Simulation summary

When Ti2Pd2AlSb [I-42d] is calculated with mBEEF (remark: doubtful: it includes the strain energy of another functional's geometry), the formation energy is -0.75 eV per atom.
When cubic BaZrO3 [Pm-3m] is calculated with HSE06, the shear modulus (Hill average) is 101.8 GPa, the Young's modulus (Hill average) is 253.3 GPa, the elastic constant C11 is 321.1 GPa, the elastic constant C12 is 87.14 GPa, the elastic constant C44 is 92.77 GPa and the Poisson's ratio (Hill average) is 0.244. In experiments on it, the shear modulus is 103 GPa (cubic perovskite), the Young's modulus is 243 GPa and the Poisson's ratio is 0.31.
When a (100)-oriented surface of YTaGe [P4/nmm] (10.0 Å film) is calculated with r2SCAN, the density of states within about 0.2 eV of the Fermi level is 0.810 states/eV per atom.
We ran PBEsol on TiO2 [P6222] and found that its electron effective mass is 1.15 electron masses. Experimentally, TiO2 (anatase, I41/amd) has an electron mass of 1 m_e (single crystal).
We ran PBEsol on BaCu4As2 [R-3m] and found that its calculated band gap is 0.00 eV.
When ScZr2Co [Pnma] is calculated with PBEsol, the bulk modulus is 98 GPa.
We ran vdW-DF on Tl_Sn in LiScPdSn [F-43m] (1 in 8) (remark: doubtful: it includes the strain energy of another functional's geometry) and found that its substitution energy is 1.16 eV.
We ran r2SCAN+SOC on a (11-20)-oriented surface of TaW3N4 [P-6m2] (7.2 Å film) and found that its work function is 4.57 eV.
We ran PBEsol+DMFT on Cr substituting for W in TaWMoP3 [R3] (1 in 4) and found that its largest lasting moment of a d shell in the paramagnet is 0.559 μB and its largest instantaneous moment of a d shell is 2.048 μB.
When a (010)-oriented surface of Ba2SrAl2As4 [C2/m] (4.2 Å film) is calculated with HSE06, the surface energy is 0.49 J/m².
We ran optB86b-vdW on a sheet of V2O5 [C2/m] (2 layers) and found that its ionization energy is 8.90 eV.
When Sc2AsSe [R-3m] is calculated with OFR2, the density of states within about 0.2 eV of the Fermi level is 0.429 states/eV per atom and the mean Fermi velocity is 5.419 10⁵ m/s.
We ran r2SCAN on a neutral K vacancy in K2Pb2O3 [I213] (28-atom cell, from the pure elements) and found that its formation energy is 3.42 eV.
When rock-salt GaP [Fm-3m] is calculated with TPSS, the density of states within about 0.4 eV of the Fermi level is 0.448 states/eV per atom.
When a (100)-oriented surface of SrMg2Zn2 [I4/mmm] (13.3 Å film) is calculated with PBEsol, the density of states within about 0.2 eV of the Fermi level is 0.622 states/eV per atom.
When WMoCu2Al8 [P312] is calculated with HSE12s+SOC, the density of states within about 0.4 eV of the Fermi level is 0.423 states/eV per atom.